First-principles data

* low-cristobalite gallium phosphate, +0.8% uniaxial strain along [010]: PBEsol lattice parameter a 6.986 angstrom, cell length b 7.086 angstrom, cell length c 6.949 angstrom, density ρ 3.180 g cm⁻³, ⟨d_NN⟩ 1.589 angstrom, minimum first-shell distance around P 1.541 angstrom; vs experimental value: GaPO4 (C2221): a = 6.967, b = 6.967, c = 6.866 Å (diffraction, on the paper's own axes); unstrained GaPO4 (orthorhombic (pseudotetragonal), C2221): density 3.26 g/cm³ (metastable modification, X-ray density)
* Ge2 Si7 Sn1 (R3m): PET-MAD-S 1.6 (machine-learned potential) bulk modulus B 76 GPa
* La2Au2GeIn (P3m1): PBEsol density of states N(E) averaged over approximately E_F ± 0.2 eV 0.669 states/eV per atom
* Bi1 Sb1 Te3, 2D slab: PBEsol E_vac − E_CBM 4.4 eV
* zinc-blende InP (F-43m), -1% biaxial strain in the (001) plane: PBE0@PBE calculated minimum vertical band gap 2.035 eV; vs experimental value: unstrained InP (cubic (-43m), F-43m): band gap 1.35 eV
* Ni3Fe (I4/mmm), +2.4% biaxial strain in the (001) plane: PBE density of states N(E) averaged over approximately E_F ± 0.2 eV 0.988 states/eV per atom, avg. Fermi velocity v_F 2.441 10⁵ m/s, spin polarization P close to the Fermi level -67.39 %, maximum site-projected spin moment 2.805 μ_B; vs experimental value: unstrained Ni3Fe (Pm-3m): ordered moment 2.75 μB (for Fe, neutron diffraction)
* Mo3 S1 Se4 Te1 (Cm): PBE+D3(BJ) volume 20 Å³/atom
* As3 Ga4 P1 (R3m), -0.5% biaxial strain in the (0001) plane: PBE0 calculated minimum vertical band gap 1.956 eV; vs experimental value: As3 Ga4 P1 (alloy, F-43m): band gap 1.72 eV (film, photoluminescence)
* Cd1 Na1 (Pmmn), -1.2% uniaxial strain along [100]: PBEsol volume 24 Å³/atom
* Cr3SnO8 (C2/m), at 9 GPa: PBEsol distance from Sn to its farthest first-shell neighbor 2.039 angstrom, ΔV/V_0 -3.602 %
* TiVO4 (R-3m): BLYP (remark: doubtful: it includes the strain energy of another functional's geometry) ΔE_f -2.6 eV/atom
* Pb4 S1 Se3 (Pmm2): PBEsol (remark: doubtful: it includes the strain energy of another functional's geometry) ΔE_f -0.5 eV/atom